Relaxed structures from a DFT study of interstitial Fe in TeO2 (P41212)

They can include metastable forms and reference structures, such as a clean host or a free molecule. Learned potentials proposed many of the starting structures, and made any amorphous part.

A periodic cell (FeO32Te16, charge +2, atomic moments summing to 3.9 μB), relaxed in r2SCAN with forces of up to 0.15 eV/Å left:
49
Lattice="-9.6885 0 0 0 -9.6885 0 -4.8443 -4.8443 7.7035" pbc="T T T"
O -8.09 -6.102 0.545
O -8.005 -1.151 0.531
O -2.984 -1.211 0.474
O -3.321 -6.124 0.693
Fe -5.163 -6.944 1.181
O -4.07 -8.606 1.365
O -9.011 -3.605 1.411
O -4.21 -3.462 1.368
O -9.208 -8.51 1.46
Te -7.751 -7.31 1.941
Te -7.443 -2.296 1.92
Te -2.33 -7.065 2.018
Te -2.535 -2.319 1.975
O -6.149 -10.363 2.419
O -11.012 -5.394 2.446
O -10.976 -10.427 2.479
O -5.955 -5.679 2.458
O -3.706 -11.477 3.341
O -8.548 -11.508 3.375
O -3.59 -6.71 3.38
O -8.708 -6.636 3.384
Te -4.993 -9.865 3.817
Te -4.889 -4.947 3.847
Te -9.816 -9.888 3.859
Te -9.86 -4.898 3.909
O -11.393 -8.506 4.342
O -6.539 -8.459 4.3
O -6.522 -3.744 4.291
O -11.41 -3.605 4.419
O -5.574 -10.963 5.242
O -10.336 -10.913 5.347
O -10.475 -6.036 5.256
O -5.364 -6.046 5.297
Te -7.088 -12.317 5.723
Te -12.058 -7.389 5.696
Te -7.03 -7.334 5.719
Te -11.94 -12.2 5.865
O -8.389 -4.309 6.212
O -13.187 -9.063 6.301
O -8.336 -8.898 6.257
O -13.19 -4.134 6.374
O -5.982 -12.832 7.149
O -5.912 -7.882 7.138
O -10.851 -7.819 7.135
O -10.748 -12.753 7.261
Te -14.43 -14.479 7.622
Te -9.604 -9.285 7.573
Te -14.424 -9.502 7.659
Te -9.405 -4.945 7.663

A periodic cell (FeO32Te16, charge +4, atomic moments summing to 1.9 μB), relaxed in r2SCAN with forces of up to 0.25 eV/Å left:
49
Lattice="-9.6885 0 0 0 -9.6885 0 -4.8443 -4.8443 7.7035" pbc="T T T"
O -7.976 -1.241 0.433
O -3.069 -1.211 0.405
O -8.08 -6.136 0.451
O -3.421 -6.293 0.662
O -4.033 -8.681 1.318
O -4.208 -3.517 1.308
Fe -4.789 -7.052 1.385
O -9.014 -3.643 1.396
O -9.155 -8.558 1.45
Te -7.71 -7.271 1.897
Te -7.423 -2.34 1.856
Te -2.608 -2.317 1.908
Te -2.112 -7.282 2.313
O -5.916 -5.673 2.259
O -6.218 -10.39 2.399
O -11.051 -10.378 2.477
O -11.254 -5.495 2.753
O -3.891 -6.929 3.006
O -8.6 -11.55 3.306
O -3.782 -11.534 3.289
O -8.74 -6.62 3.305
Te -9.719 -9.979 3.743
Te -5.021 -9.916 3.781
Te -4.99 -4.868 3.764
Te -9.837 -4.856 3.978
O -11.509 -8.127 4.141
O -6.563 -3.725 4.199
O -6.553 -8.507 4.281
O -11.264 -3.537 4.57
O -5.565 -11.004 5.232
O -5.398 -6.019 5.177
O -10.35 -10.757 5.33
O -10.376 -5.993 5.368
Te -7.073 -12.309 5.715
Te -7.056 -7.37 5.685
Te -12.113 -7.209 5.761
Te -11.874 -12.125 5.977
O -8.447 -4.294 6.117
O -13.122 -8.949 6.24
O -8.31 -8.931 6.267
O -13.074 -4.079 6.434
O -5.969 -12.878 7.101
O -10.848 -7.765 7.07
O -5.876 -7.849 7.089
O -10.616 -12.593 7.436
Te -9.667 -9.294 7.498
Te -9.487 -4.953 7.547
Te -14.389 -9.446 7.579
Te -14.394 -4.773 7.582

A periodic cell (FeO32Te16, charge +4, atomic moments summing to 3.8 μB), relaxed in r2SCAN with forces of up to 0.21 eV/Å left:
49
Lattice="-9.6885 0 0 0 -9.6885 0 -4.8443 -4.8443 7.7035" pbc="T T T"
O -3.088 -1.231 0.435
O -8.163 -6.152 0.479
O -7.975 -1.208 0.468
O -3.177 -6.254 0.628
O -4.057 -8.68 1.34
Fe -4.838 -7.028 1.345
O -4.211 -3.515 1.344
O -9.025 -3.626 1.421
O -9.213 -8.585 1.462
Te -7.793 -7.296 1.92
Te -7.462 -2.305 1.904
Te -2.599 -2.321 1.962
Te -2.124 -7.104 2.105
O -5.947 -5.695 2.276
O -6.19 -10.376 2.416
O -11.082 -10.39 2.479
O -11.278 -5.384 2.767
O -3.873 -6.882 2.952
O -8.625 -11.479 3.339
O -3.775 -11.548 3.342
O -8.837 -6.627 3.308
Te -9.803 -9.896 3.762
Te -5.013 -9.889 3.803
Te -5.007 -4.842 3.757
Te -9.842 -4.849 4.013
O -11.5 -8.182 4.149
O -6.577 -3.721 4.222
O -6.528 -8.471 4.282
O -11.235 -3.481 4.616
O -5.359 -6.014 5.161
O -5.584 -10.976 5.253
O -10.4 -10.681 5.368
O -10.389 -5.98 5.404
Te -7.077 -12.28 5.739
Te -12.084 -7.301 5.724
Te -7.025 -7.335 5.687
Te -11.901 -12.074 5.99
O -8.462 -4.275 6.179
O -13.145 -9.01 6.263
O -8.263 -8.897 6.266
O -13.042 -13.74 6.468
O -5.951 -12.877 7.091
O -10.832 -7.849 7.077
O -5.848 -7.796 7.093
O -10.65 -12.48 7.499
Te -9.59 -9.302 7.509
Te -14.419 -9.436 7.611
Te -9.477 -4.993 7.583
Te -14.376 -4.793 7.575

A periodic cell (FeO32Te16, atomic moments summing to 2.2 μB), relaxed in r2SCAN with forces of up to 0.35 eV/Å left:
49
Lattice="-9.6885 0 0 0 -9.6885 0 -4.8443 -4.8443 7.7035" pbc="T T T"
Te -4.764 -9.51 0.053
Te -9.469 -4.738 0.073
O -7.636 -1.367 0.42
O -3.034 -6.004 0.509
O -8.044 -6.058 0.593
O -3.249 -1.176 0.646
O -4.217 -8.34 1.425
O -4.121 -3.627 1.393
O -8.954 -3.565 1.456
O -8.646 -8.521 1.637
Te -7.352 -7.138 2.037
Te -2.544 -7.107 1.962
Te -7.305 -2.358 1.959
Te -2.567 -2.342 1.982
O -10.857 -5.555 2.448
O -6.13 -5.299 2.403
O -6.036 -10.377 2.466
O -11.032 -10.409 2.558
O -8.483 -11.395 3.297
O -3.672 -6.49 3.32
O -3.717 -11.555 3.41
O -8.46 -6.595 3.482
Te -9.769 -9.826 3.829
Te -4.95 -4.854 3.792
Te -4.955 -9.84 3.894
Te -9.745 -4.981 3.871
O -11.23 -3.464 4.173
O -6.569 -8.565 4.358
O -11.411 -8.478 4.359
O -6.653 -3.612 4.44
O -5.514 -6.049 5.142
O -10.182 -10.887 5.335
O -5.529 -10.928 5.324
O -10.399 -5.98 5.318
Te -12.005 -12.206 5.612
Te -7.233 -12.11 5.747
Te -7.197 -7.509 5.791
Te -11.944 -7.429 5.822
O -13.218 -4.025 5.825
O -8.293 -9.093 6.318
O -13.185 -9.042 6.359
O -8.487 -4.039 6.362
O -10.693 -8.023 7.112
O -11.145 -12.986 7.193
O -6.101 -12.727 7.199
O -5.954 -7.834 7.168
Te -5.702 -4.992 7.393
Fe -13.16 -14.107 7.656
Te -9.528 -9.603 7.702

A periodic cell (FeO32Te16, atomic moments summing to 3.8 μB), relaxed in r2SCAN with forces of up to 0.20 eV/Å left:
49
Lattice="-9.6885 0 0 0 -9.6885 0 -4.8443 -4.8443 7.7035" pbc="T T T"
Te -4.791 -9.464 0.048
Te -4.674 -4.806 0.018
Te -9.465 -4.738 0.072
O -3.001 -6.043 0.497
O -7.581 -1.37 0.453
O -8.047 -6.047 0.619
O -3.409 -1.221 0.731
O -4.215 -8.323 1.44
O -4.114 -3.709 1.439
O -8.939 -3.55 1.434
O -8.699 -8.51 1.679
Te -7.402 -7.172 2.049
Te -2.553 -7.106 1.993
Te -7.269 -2.381 1.98
Te -2.58 -2.322 2.012
O -10.992 -10.366 2.419
O -6.044 -10.388 2.513
O -10.86 -5.555 2.451
O -6.097 -5.337 2.461
O -8.481 -11.401 3.273
O -3.674 -6.466 3.36
O -3.676 -11.529 3.47
O -8.455 -6.564 3.519
Te -9.754 -9.82 3.754
Te -4.916 -4.782 3.777
Te -4.96 -9.821 3.923
Te -9.769 -4.957 3.88
O -11.279 -3.482 4.17
O -11.411 -8.473 4.321
O -6.538 -8.494 4.37
O -6.656 -3.557 4.354
O -10.199 -10.881 5.238
O -10.409 -5.984 5.326
O -5.514 -5.885 5.257
O -5.547 -10.89 5.359
Te -12.007 -12.163 5.614
Te -7.222 -12.132 5.745
Te -11.915 -7.451 5.81
Te -7.261 -7.517 5.813
O -13.241 -3.93 5.867
O -8.282 -9.121 6.348
O -8.507 -4.029 6.343
O -13.182 -9.054 6.35
O -6.021 -12.896 7.052
O -10.676 -8.059 7.107
O -5.949 -7.837 7.138
O -11.068 -12.9 7.162
Te -5.791 -5.19 7.24
Fe -13.102 -14.199 7.67

A periodic cell (FeO32Te16, charge -2), relaxed in r2SCAN with forces of up to 0.22 eV/Å left:
49
Lattice="-9.6885 0 0 0 -9.6885 0 -4.8443 -4.8443 7.7035" pbc="T T T"
Te -4.538 -9.676 0.034
Te -9.544 -4.772 0.025
O -7.767 -1.336 0.325
O -2.777 -1.248 0.382
O -3.188 -6.237 0.522
O -8.311 -6.221 0.851
O -3.96 -3.708 1.263
O -8.991 -3.63 1.419
O -3.933 -8.743 1.607
Te -7.408 -2.293 1.882
Te -2.479 -2.326 1.873
Te -2.538 -7.201 2.023
O -9.285 -8.569 2.118
O -6.299 -10.216 2.398
Te -7.618 -7.266 2.392
O -10.979 -5.481 2.49
O -6.339 -5.716 2.588
O -11.211 -10.368 2.705
O -4.038 -1.805 2.862
O -8.647 -11.435 3.188
O -3.716 -6.656 3.37
Te -4.979 -9.882 3.688
Te -9.818 -9.714 3.788
O -8.655 -6.547 3.79
Te -5.059 -4.943 3.859
Te -9.995 -4.803 3.947
O -11.448 -3.394 4.143
O -6.637 -8.362 4.244
O -11.347 -8.329 4.323
O -6.635 -3.672 4.362
O -5.634 -10.92 5.116
O -5.585 -6.095 5.266
Te -12.252 -11.804 5.411
O -10.515 -10.833 5.373
O -10.692 -5.775 5.408
O -3.966 -4.119 5.5
Te -7.15 -12.256 5.806
Te -7.082 -7.35 5.812
Te -11.971 -7.402 5.854
O -8.232 -9.202 6.278
O -8.185 -4.283 6.359
O -13.037 -9.221 6.464
O -10.633 -7.959 7.044
O -5.818 -8.009 7.036
O -5.916 -12.584 7.195
O -10.423 -12.986 7.301
Te -13.977 -13.943 7.472
Fe -12.075 -12.472 7.635
Te -9.461 -9.654 7.608

A periodic cell (FeO32Te16, charge -2, atomic moments summing to 3.7 μB), relaxed in r2SCAN with forces of up to 0.18 eV/Å left:
49
Lattice="-9.6885 0 0 0 -9.6885 0 -4.8443 -4.8443 7.7035" pbc="T T T"
Te -9.488 -9.437 0.031
O -5.765 -7.991 0.022
Te -9.499 -4.764 0.013
Te -4.644 -9.551 0.113
O -2.908 -1.218 0.317
O -7.837 -1.324 0.407
O -3.237 -6.25 0.544
O -8.175 -6.309 0.673
O -3.97 -3.746 1.305
O -8.9 -3.713 1.452
O -3.874 -8.727 1.663
Te -2.513 -2.319 1.79
Te -7.339 -2.289 1.928
O -9.423 -8.628 2.008
Te -2.533 -7.175 2.05
Te -7.433 -7.036 2.286
O -6.289 -10.237 2.448
O -6.202 -5.593 2.445
O -10.99 -5.416 2.436
O -11.145 -10.4 2.713
O -4.054 -1.797 2.796
O -8.608 -11.449 3.205
O -3.667 -6.61 3.433
O -8.621 -6.372 3.608
Te -9.711 -9.649 3.68
Te -4.95 -9.891 3.753
Te -9.989 -4.73 3.869
Te -4.937 -4.906 4.031
O -11.561 -3.294 3.977
O -11.272 -8.307 4.337
O -6.578 -8.563 4.382
O -6.638 -3.715 4.453
Te -12.103 -11.495 5.162
O -5.465 -11.033 5.17
O -5.685 -6.195 5.171
O -10.693 -5.696 5.342
O -10.321 -10.818 5.355
O -3.968 -4.424 5.696
Te -7.144 -12.243 5.847
Te -7.103 -7.472 5.825
Te -11.913 -7.346 5.833
O -8.216 -9.239 6.346
O -13.015 -9.17 6.449
O -8.43 -4.074 6.365
O -5.818 -7.996 7.118
O -10.596 -7.885 7.055
Fe -12.353 -12.858 7.163
O -6.002 -12.704 7.275
Te -9.485 -9.674 7.65

A periodic cell (FeO32Te16, charge -4), relaxed in r2SCAN with forces of up to 0.36 eV/Å left:
49
Lattice="-9.6885 0 0 0 -9.6885 0 -4.8443 -4.8443 7.7035" pbc="T T T"
O -8.015 -5.963 0.001
Fe -7.66 -7.842 0.501
O -3.127 -5.984 0.545
O -7.96 -1.385 0.524
O -3.106 -1.15 0.487
Te -5.785 -9.384 0.57
O -4.226 -3.545 1.327
O -8.931 -3.791 1.357
O -9.287 -8.383 1.608
O -4.596 -8.285 1.573
Te -2.546 -2.256 1.818
Te -2.475 -7.082 1.949
Te -7.494 -2.568 1.888
O -6.05 -5.362 2.248
O -10.827 -5.78 2.447
O -10.986 -10.366 2.455
O -6.127 -10.37 2.582
Te -6.741 -7.132 2.58
O -8.601 -11.603 3.275
O -3.701 -11.472 3.263
O -3.572 -6.521 3.385
O -8.281 -6.61 3.688
Te -9.788 -9.803 3.777
Te -4.753 -4.792 3.85
Te -4.875 -9.839 3.96
Te -9.619 -4.996 3.991
O -6.4 -3.497 4.19
O -11.374 -8.418 4.266
O -11.111 -3.635 4.342
O -6.498 -8.816 4.864
O -5.571 -5.992 5.037
O -10.355 -10.769 5.248
O -5.229 -11.039 5.34
O -10.322 -6.108 5.343
O -3.625 -4.413 5.463
Te -12.143 -12.333 5.649
Te -7.317 -12.416 5.66
Te -11.963 -7.341 5.709
O -8.495 -4.213 5.692
Te -7.117 -7.383 5.964
O -13.462 -8.788 6.104
O -8.487 -8.869 6.359
O -10.768 -12.525 7.033
O -6.198 -12.943 7.094
O -11.001 -8.083 7.151
O -5.974 -7.791 7.376
Te -14.356 -9.704 7.529
Te -14.238 -14.19 7.636
Te -9.611 -9.58 7.698

A periodic cell (FeO32Te16, charge -3, atomic moments summing to 1 μB), relaxed in r2SCAN with forces of up to 0.22 eV/Å left:
49
Lattice="-9.6885 0 0 0 -9.6885 0 -4.8443 -4.8443 7.7035" pbc="T T T"
Te -9.597 -9.541 0.068
O -7.964 -1.413 0.523
O -3.08 -1.151 0.472
Te -5.782 -9.437 0.706
Fe -7.743 -7.972 0.723
O -3.118 -5.995 0.714
O -8.919 -3.872 1.32
O -4.173 -3.538 1.329
O -6.325 -5.054 1.508
O -4.605 -8.221 1.58
O -9.208 -8.612 1.75
Te -7.502 -2.668 1.832
Te -2.546 -2.309 1.781
Te -2.429 -7.113 2.048
Te -6.607 -6.722 2.439
O -10.699 -5.841 2.441
O -10.971 -10.42 2.56
O -6.054 -10.337 2.577
O -8.565 -11.67 3.264
O -3.682 -11.503 3.252
O -3.387 -6.557 3.585
O -8.162 -6.335 3.58
Te -9.674 -9.909 3.785
Te -9.626 -4.965 3.937
Te -4.86 -9.718 3.962
Te -4.773 -4.811 4.083
O -11.263 -3.608 4.166
O -6.398 -3.598 4.285
O -11.267 -8.545 4.398
O -6.433 -8.456 4.502
O -10.239 -10.998 5.232
O -5.394 -10.864 5.312
O -10.314 -6.109 5.265
Te -12.043 -12.081 5.364
O -5.365 -5.939 5.448
O -3.764 -3.971 5.449
Te -7.335 -12.47 5.743
Te -11.905 -7.379 5.725
O -8.56 -4.191 5.785
Te -7.147 -7.323 5.937
O -13.348 -8.94 6.17
O -8.362 -8.864 6.31
O -11.219 -12.719 6.984
O -6.203 -12.958 7.2
O -10.893 -8.033 7.195
O -5.984 -7.854 7.275
Te -4.761 -9.782 7.488
O -13.216 -11.176 7.647
Te -9.593 -9.558 7.696

A periodic cell (FeO32Te16, charge -1, atomic moments summing to 2.9 μB), relaxed in r2SCAN with forces of up to 0.18 eV/Å left:
49
Lattice="-9.6885 0 0 0 -9.6885 0 -4.8443 -4.8443 7.7035" pbc="T T T"
Te -9.492 -4.758 0.027
Fe -8.455 -9.296 0.225
Te -1.192 -9.294 0.208
O -7.702 -1.4 0.39
O -2.995 -6.169 0.475
O -8.111 -6.184 0.612
O -3.328 -1.285 0.641
O -4.046 -3.771 1.442
O -4.228 -8.45 1.49
O -8.934 -3.657 1.454
O -8.537 -8.629 1.895
Te -7.313 -2.39 1.921
Te -2.615 -7.175 2.029
Te -2.607 -2.39 1.99
Te -7.283 -7.09 2.081
O -6.061 -10.33 2.36
O -10.847 -5.592 2.434
O -6.181 -5.277 2.404
O -11.022 -10.376 2.503
O -8.513 -11.391 3.22
O -3.859 -6.427 3.345
O -3.759 -11.535 3.383
O -8.416 -6.534 3.506
Te -4.959 -9.76 3.75
Te -9.792 -9.819 3.847
Te -9.765 -4.982 3.849
Te -5.023 -4.86 3.839
O -11.355 -3.575 4.183
O -6.813 -3.533 4.195
O -6.477 -8.354 4.282
O -11.394 -8.493 4.4
O -5.704 -10.756 5.145
O -10.294 -10.946 5.254
O -10.366 -6.01 5.316
O -5.646 -5.927 5.261
Te -7.25 -12.037 5.569
Te -12.025 -12.351 5.706
Te -7.026 -7.341 5.795
Te -11.921 -7.439 5.87
O -12.999 -4.285 6.103
O -8.253 -9.1 6.315
O -13.123 -9.1 6.373
O -8.317 -4.096 6.452
O -5.8 -12.659 6.612
O -10.805 -12.769 7.141
O -5.85 -7.932 7.131
O -10.671 -8.035 7.157
Te -9.447 -9.65 7.646
Te -9.62 -14.351 7.696

A periodic cell (FeO32Te16, charge -1, atomic moments summing to 4.6 μB), relaxed in r2SCAN with forces of up to 0.19 eV/Å left:
49
Lattice="-9.6885 0 0 0 -9.6885 0 -4.8443 -4.8443 7.7035" pbc="T T T"
Te -9.473 -4.778 0.036
Fe -8.405 -9.415 0.177
Te -1.257 -9.347 0.266
O -7.819 -1.479 0.412
O -2.983 -6.177 0.455
O -8.061 -6.16 0.605
O -3.502 -1.334 0.67
O -4.253 -8.434 1.466
O -4.047 -3.822 1.469
O -8.931 -3.693 1.489
O -8.369 -8.594 1.817
Te -2.616 -7.182 2.016
Te -7.332 -2.434 1.969
Te -2.668 -2.404 1.972
Te -7.218 -7.054 2.082
O -6.101 -10.365 2.393
O -10.849 -5.605 2.432
O -6.168 -5.198 2.413
O -11.051 -10.381 2.508
O -8.546 -11.398 3.224
O -3.864 -6.409 3.331
O -3.778 -11.567 3.406
O -8.389 -6.535 3.499
Te -9.785 -9.802 3.804
Te -4.984 -9.784 3.768
Te -9.753 -4.995 3.842
Te -5 -4.834 3.845
O -11.304 -3.518 4.177
O -6.824 -3.5 4.175
O -6.463 -8.359 4.311
O -11.395 -8.508 4.391
O -5.68 -10.774 5.191
O -10.243 -10.892 5.253
O -10.382 -6.03 5.293
O -5.614 -5.914 5.269
Te -7.248 -12.058 5.606
Te -11.968 -12.252 5.674
Te -6.996 -7.319 5.818
Te -11.913 -7.457 5.856
O -12.936 -4.18 6.113
O -8.257 -9.068 6.325
O -8.424 -4.082 6.341
O -13.12 -9.104 6.372
O -5.808 -12.751 6.612
O -10.799 -12.676 7.149
O -10.685 -8.034 7.17
O -5.832 -7.939 7.152
Te -9.446 -9.654 7.638
Te -9.658 -14.307 7.667

A periodic cell (FeO32Te16, charge +1, atomic moments summing to 3 μB), relaxed in r2SCAN with forces of up to 0.17 eV/Å left:
49
Lattice="-9.6885 0 0 0 -9.6885 0 -4.8443 -4.8443 7.7035" pbc="T T T"
Te -9.511 -4.719 0.004
O -8.003 -1.15 0.512
O -2.992 -1.234 0.487
O -8.066 -6.105 0.618
O -3.301 -6.082 0.668
Fe -5.269 -6.988 1.075
O -4.065 -8.585 1.307
O -9.215 -8.499 1.411
O -8.973 -3.606 1.432
O -4.208 -3.498 1.387
Te -7.428 -2.277 1.907
Te -7.631 -7.316 2.039
Te -2.344 -7.043 1.989
Te -2.536 -2.333 1.996
O -6.145 -10.324 2.417
O -10.963 -5.414 2.432
O -10.993 -10.422 2.486
O -5.977 -5.705 2.458
O -3.734 -11.466 3.323
O -8.535 -11.474 3.355
O -3.576 -6.675 3.375
O -8.599 -6.421 3.481
Te -4.997 -9.849 3.829
Te -4.893 -4.982 3.837
Te -9.824 -9.868 3.854
Te -9.819 -4.888 3.904
O -11.375 -8.471 4.347
O -6.541 -3.755 4.287
O -6.519 -8.498 4.373
O -11.527 -3.577 4.363
O -5.573 -10.985 5.226
O -10.357 -10.91 5.32
O -5.374 -6.092 5.273
O -10.516 -5.976 5.276
Te -7.109 -12.323 5.702
Te -12.038 -7.369 5.717
Te -12.007 -12.221 5.837
Te -7.012 -7.353 5.779
O -8.373 -4.346 6.197
O -13.158 -9.08 6.33
O -8.342 -8.931 6.276
O -13.252 -4.141 6.327
O -6.024 -12.818 7.146
O -10.831 -7.804 7.144
O -10.77 -12.823 7.172
O -5.901 -7.92 7.183
Te -14.461 -14.459 7.638
Te -9.602 -9.331 7.594
Te -9.405 -4.959 7.648

A periodic cell (FeO32Te16, charge +1, atomic moments summing to 4.5 μB), relaxed in r2SCAN with forces of up to 0.17 eV/Å left:
49
Lattice="-9.6885 0 0 0 -9.6885 0 -4.8443 -4.8443 7.7035" pbc="T T T"
O -8.019 -1.175 0.52
O -3.004 -1.235 0.473
O -8.143 -6.147 0.569
O -3.333 -6.169 0.667
Fe -5.166 -6.97 1.195
O -4.107 -8.656 1.372
O -8.988 -3.624 1.4
O -4.18 -3.505 1.365
O -9.213 -8.565 1.473
Te -7.447 -2.305 1.916
Te -7.732 -7.338 1.976
Te -2.304 -7.086 1.996
Te -2.531 -2.324 1.986
O -6.175 -10.368 2.435
O -5.931 -5.665 2.443
O -10.971 -5.405 2.413
O -11.008 -10.426 2.513
O -3.74 -11.481 3.319
O -8.574 -11.511 3.355
O -3.553 -6.69 3.365
O -8.651 -6.589 3.422
Te -4.993 -9.858 3.81
Te -4.87 -4.937 3.845
Te -9.811 -9.88 3.861
Te -9.844 -4.853 3.887
O -11.372 -8.471 4.339
O -6.546 -8.461 4.301
O -6.503 -3.72 4.324
O -11.408 -3.551 4.412
O -5.561 -10.941 5.245
O -5.374 -6.082 5.25
O -10.501 -5.986 5.24
O -10.337 -10.879 5.359
Te -7.105 -12.296 5.748
Te -12.043 -7.359 5.692
Te -7.029 -7.321 5.716
Te -11.97 -12.181 5.885
O -8.382 -4.276 6.236
O -13.156 -9.071 6.315
O -8.324 -8.912 6.263
O -13.219 -4.127 6.372
O -5.901 -7.882 7.128
O -10.822 -7.806 7.124
O -5.997 -12.794 7.179
O -10.765 -12.746 7.253
Te -14.413 -9.523 7.649
Te -9.602 -9.307 7.564
Te -9.425 -4.965 7.648
Te -14.467 -4.804 7.622

A periodic cell (FeO32Te16, charge +3, atomic moments summing to 4.8 μB), relaxed in r2SCAN with forces of up to 0.14 eV/Å left:
49
Lattice="-9.6885 0 0 0 -9.6885 0 -4.8443 -4.8443 7.7035" pbc="T T T"
O -3.025 -1.163 0.499
O -8.036 -6.055 0.58
O -7.993 -1.065 0.591
O -3.288 -6.156 0.799
Fe -5.016 -6.937 1.012
O -4.205 -8.594 1.381
O -9.282 -8.431 1.448
O -9.036 -3.548 1.386
O -4.246 -3.426 1.354
Te -7.757 -7.319 1.944
Te -7.452 -2.289 1.914
Te -2.537 -2.309 1.971
Te -2.228 -7.089 2.132
O -6.121 -10.403 2.429
O -5.841 -5.826 2.391
O -10.955 -10.442 2.457
O -10.931 -5.446 2.472
O -8.535 -11.514 3.405
O -3.669 -11.486 3.373
O -8.628 -6.613 3.43
O -3.488 -6.696 3.484
Te -9.793 -9.909 3.843
Te -4.995 -9.881 3.833
Te -4.88 -4.983 3.822
Te -9.813 -4.888 3.976
O -11.39 -8.452 4.297
O -6.551 -8.515 4.315
O -6.544 -3.815 4.255
O -11.391 -3.609 4.432
O -5.566 -11.024 5.237
O -10.373 -10.874 5.346
O -5.353 -6.088 5.261
O -10.474 -6.042 5.285
Te -7.07 -12.339 5.674
Te -12.111 -7.367 5.654
Te -7.027 -7.337 5.698
Te -11.98 -12.172 5.827
O -8.394 -8.878 6.23
O -8.489 -4.326 6.206
O -13.215 -9.058 6.257
O -13.193 -4.11 6.379
O -6.025 -12.875 7.129
O -5.946 -7.906 7.138
O -10.913 -7.824 7.13
O -10.778 -12.675 7.265
Te -9.657 -9.212 7.548
Te -14.437 -14.458 7.631
Te -14.416 -9.49 7.66
Te -9.467 -4.994 7.658

A periodic cell (FeO32Te16, charge +5, atomic moments summing to 1.1 μB), relaxed in r2SCAN with forces of up to 0.27 eV/Å left:
49
Lattice="-9.6885 0 0 0 -9.6885 0 -4.8443 -4.8443 7.7035" pbc="T T T"
O -3.802 -6.156 0.266
O -8.003 -1.322 0.398
O -3.006 -1.221 0.414
O -8.147 -6.171 0.45
O -3.966 -8.649 1.268
Fe -4.781 -7.057 1.31
O -4.124 -3.577 1.272
O -9.045 -3.671 1.436
O -9.16 -8.632 1.451
Te -7.763 -7.296 1.909
Te -7.439 -2.373 1.866
Te -2.551 -2.305 1.931
O -5.875 -5.673 2.137
O -6.251 -10.408 2.385
Te -1.981 -7.295 2.507
O -11.069 -10.379 2.603
O -3.808 -6.815 2.856
O -11.272 -5.463 2.885
O -3.816 -11.566 3.239
O -8.619 -11.582 3.333
O -8.874 -6.685 3.279
Te -5.029 -9.941 3.745
Te -4.939 -4.86 3.669
Te -9.672 -10.008 3.817
Te -9.827 -4.833 4.068
O -11.54 -8.099 4.248
O -6.549 -3.793 4.198
O -6.54 -8.525 4.262
O -11.215 -3.46 4.591
O -5.296 -6.074 5.057
O -5.544 -11.031 5.205
O -10.297 -10.715 5.469
O -10.395 -5.96 5.461
Te -6.971 -7.32 5.628
Te -7.053 -12.325 5.682
Te -12.181 -7.15 5.902
Te -11.908 -12.136 6.029
O -8.446 -4.288 6.138
O -8.305 -8.851 6.166
O -13.092 -8.913 6.324
O -13.08 -4.102 6.411
O -5.957 -12.865 7.097
O -5.847 -7.823 7.063
O -10.857 -7.74 7.16
Te -9.595 -9.247 7.424
O -10.72 -12.666 7.495
Te -14.418 -9.457 7.603
Te -9.455 -4.991 7.576
Te -14.433 -4.75 7.551

A periodic cell (FeO32Te16, charge -4), relaxed in r2SCAN with forces of up to 0.23 eV/Å left:
49
Lattice="-9.6885 0 0 0 -9.6885 0 -4.8443 -4.8443 7.7035" pbc="T T T"
Te -4.576 -9.712 0.073
Te -9.379 -4.592 0.051
Te -4.784 -4.626 0.107
O -3.2 -6.077 0.504
O -3.245 -1.348 0.572
O -7.926 -0.726 0.705
Fe -6.642 -6.143 0.765
O -9.366 -2.847 0.957
O -7.829 -4.706 1.22
O -9.483 -8.275 1.286
O -3.988 -8.587 1.496
Te -7.556 -2.289 1.746
O -4.535 -3.843 1.824
Te -2.486 -7.18 1.851
Te -7.724 -7.802 2.11
Te -2.408 -2.479 2.137
O -10.703 -5.632 2.182
O -5.873 -10.498 2.393
O -11.067 -10.605 2.549
O -6.018 -6.005 2.684
O -8.481 -11.465 3.36
O -3.417 -6.562 3.36
O -3.649 -11.73 3.482
O -8.606 -6.896 3.542
Te -9.809 -4.923 3.701
O -11.154 -3.542 3.739
Te -4.77 -10.014 3.811
Te -4.947 -5.017 3.812
Te -9.67 -9.82 3.91
O -5.956 -8.34 4.196
O -6.639 -3.739 4.216
O -11.298 -8.438 4.434
O -5.568 -11.02 5.209
O -8.191 -9.282 5.211
O -10.598 -5.84 5.161
O -10.206 -10.847 5.375
O -5.415 -6.002 5.408
Te -7.111 -7.683 5.533
Te -7.193 -12.302 5.622
Te -12.023 -7.266 5.7
O -13.246 -8.929 6.2
Te -11.912 -11.853 6.265
O -8.414 -4.267 6.269
O -13.262 -13.633 6.43
O -6.116 -12.866 7.05
O -6.261 -8.503 7
O -10.953 -7.666 7.207
O -10.616 -12.633 7.452
Te -4.826 -14.418 7.57

A periodic cell (FeO32Te16, charge +5, net moment 1 μB), relaxed in HSE06 with forces of up to 0.15 eV/Å left:
49
Lattice="-9.6885 0 0 0 -9.6885 0 -4.8443 -4.8443 7.7035" pbc="T T T"
O -3.801 -6.196 0.259
O -8.252 -6.29 0.385
O -7.98 -1.351 0.393
O -2.949 -1.207 0.456
O -4.07 -3.611 1.189
O -3.961 -8.619 1.298
Fe -4.77 -7.047 1.334
O -9.167 -8.769 1.391
O -8.99 -3.708 1.415
Te -7.962 -7.331 1.901
Te -7.436 -2.365 1.874
Te -2.572 -2.356 1.944
O -5.902 -5.728 2.13
O -6.245 -10.411 2.399
Te -1.88 -7.08 2.526
O -11.123 -10.473 2.735
O -3.802 -6.741 2.838
O -9.37 -6.732 2.994
O -11.445 -5.263 3.084
O -3.871 -11.643 3.204
O -8.607 -11.576 3.345
Te -4.937 -4.909 3.599
Te -5.001 -9.976 3.734
Te -9.694 -10.015 3.817
O -6.427 -8.483 4.245
O -11.523 -8.043 4.192
Te -9.894 -4.737 4.189
O -6.545 -3.806 4.164
O -11.054 -3.296 4.736
O -5.276 -6.04 5.06
O -5.558 -11.026 5.197
O -10.456 -5.919 5.518
Te -7.004 -12.364 5.642
O -10.252 -10.547 5.561
Te -6.896 -7.319 5.607
Te -12.129 -7.196 5.869
Te -11.943 -12.116 6.18
O -8.177 -8.878 6.155
O -8.484 -4.287 6.176
O -13.092 -8.962 6.295
O -13.008 -4.104 6.394
O -5.894 -12.954 7.013
O -10.809 -7.827 7.083
O -5.778 -7.758 7.053
Te -9.522 -9.296 7.332
Te -4.705 -4.826 7.46
O -10.803 -12.626 7.648
Te -14.42 -9.407 7.571
Te -9.386 -5.008 7.658
